DFT results

1. ordered W0.8Mo0.2N (P-6m2, No. 187), (11-20) in-plane biaxial strain of -1%: r²SCAN volume 10.1 Å³/atom
2. yttrium lutetium oxide (YLuO3) (R-3c, No. 167): LDA computed smallest direct gap 2.938 eV
3. Nb2Mn3Mo (R-3m): r2SCAN+rVV10 (remark: doubtful) net magnetic moment 0.84 μB/atom
4. PSeSn (Pnna, No. 52): HSE06 computed band gap 1.91 eV
5. Ta-Ti-W compound TaTiW4 (C2/m, No. 12), -0.8% [010] uniaxial strain: PET-MAD-S 1.6 (machine-learned potential) volume 16.3 Å³/atom
6. CGe3Pb6 (R3m, No. 160): PBEsol density of states within about 0.2 eV of the Fermi level 0.249 states/eV per atom
7. Re-Fe-Co compound Re3FeCo4 (I4/mmm, No. 139): PBEsol+SOC (remark: doubtful) computed band gap 0.00 eV
8. BaCuFeLuO5 (P4mm, No. 99), +0.75% [110] uniaxial strain: r²SCAN (remark: not the ground state) mean transverse strain -0.258 %
9. fluorite-type silica: GW (G₀W₀@HSE06) computed smallest direct gap 4.000 eV; vs experimental value: SiO2 (P42/mnm): optical gap 8.75 eV (single crystal, 290 K, optical absorption threshold)
10. BaBi2Ca2OSr (I4mm, No. 107): AK13 hole mass (harmonic mean over directions) 0.338 m_e
11. Ba-Rh-Ir-Sn compound BaRhIrSn2 (I-4m2, No. 119), (100) in-plane biaxial strain of +1.2%: PET-OMAD-S (machine-learned potential) energy relative to the unstrained cell 2.475 meV/atom, mean in-plane stress, positive in tension 1.358 GPa
12. nickel phosphide (Ni3P2) (P4/mbm, No. 127), at p = 6 GPa: PET-OMat-S (machine-learned potential) volume 11.4 Å³/atom